{"compound": "rhombohedral ordered Sn0.5Ge0.25Si0.25", "space_group": "R3m, #160", "system": "+1.5% equibiaxial strain in (0001)", "method": "DFT (PBEsol)", "ΔE vs. the undeformed cell [meV/atom]": 4.460, "half-trace of the in-plane stress tensor (compression negative) [GPa]": 1.812}
{"compound": "tetragonal Ni3Y2P4", "space_group": "P-4m2, #115", "method": "hybrid DFT (HSE06)", "remark": "doubtful: it includes the strain energy of another functional's geometry", "formation enthalpy [eV/atom]": -1.16}
{"compound": "TlCdRhF6", "space_group": "P312", "method": "DFT (r2SCAN)", "remark": "doubtful: two programs disagree under PBEsol", "directionally averaged hole effective mass (harmonic mean) [m0]": 3.107}
{"compound": "monoclinic Mo4WTa", "space_group": "C2/m, #12", "method": "PET-OMAD-S (machine-learned potential)", "volume per atom [Å³ per atom]": 15.7}
{"compound": "Al5NAsP2Sb", "space_group": "Cm", "method": "hybrid DFT (HSE06)", "calculated energy band gap [eV]": 0.00}
{"compound": "orthorhombic CrHf2N", "space_group": "Immm, #71", "method": "MN15-L", "calculated energy band gap [eV]": 0.00}
{"compound": "CsCl-type RuSi", "space_group": "Pm-3m", "method": "GW (G0W0 from PBEsol)", "calculated energy band gap [eV]": 0.00, "observed": "RuSi (P213): band gap = 0.26 eV (electrical transport)"}
{"compound": "hexagonal SnLaMg", "space_group": "P6_3/mmc, #194", "method": "hybrid DFT (HSE06)", "volume per atom [Å³ per atom]": 27.6}